Simulation summary

## TiTaMn4 in F-43m
r2SCAN results
remark: doubtful
magnetic moment per atom: 0.9 μ_B/atom

## Ruddlesden-Popper Ba2ZrO4 in I4/mmm
rigid-ion Morse (force field) results
atomic volume: 17 A^3/atom
experiment: volume 17.16 Å³/atom (diffraction)

## TiHfCN in P4/mmm
PET-OMAD-S (machine-learned potential) results
ΔEf: -1.5 eV per atom

## Cs4AuI2Cl in P-1
PET-MAD-S 1.6 (machine-learned potential) results
B0: 10 GPa